Benchmark for LaAu2Ge2 (I4/mmm)

Lattice constant c: calculated: PBE0 10.45 Å; B3LYP 10.45 Å; DFT-LDA 10.33 Å; vdW-DF-cx 10.44 Å; r2SCAN+rVV10 10.46 Å; GGA-PBE 10.59 Å; GGA-PBEsol 10.44 Å; BLYP 10.57 Å; optB88-vdW 10.52 Å; vdW-DF3-opt2 10.46 Å; r²SCAN 10.49 Å; MS2 10.41 Å; HSEsol 10.35 Å; HSE 10.41 Å | experiment: 10.45 Å (ThCr2Si2-type tetragonal, 300 K, powder XRD)
Lattice constant a: calculated: r2SCAN+D4 4.452 Å; SCAN 4.506 Å; GGA-PBE 4.499 Å; HSE 4.483 Å; r2SCAN+rVV10 4.443 Å; vdW-DF3-opt2 4.472 Å; BEEF-vdW 4.512 Å; r²SCAN 4.467 Å; vdW-DF2 4.788 Å; DFT-LDA 4.388 Å; optB86b-vdW 4.467 Å; r2SCAN+D3 4.438 Å; PBE0 4.472 Å; GGA-PBEsol 4.412 Å | experiment: 4.422 Å (ThCr2Si2-type tetragonal, 300 K, powder XRD)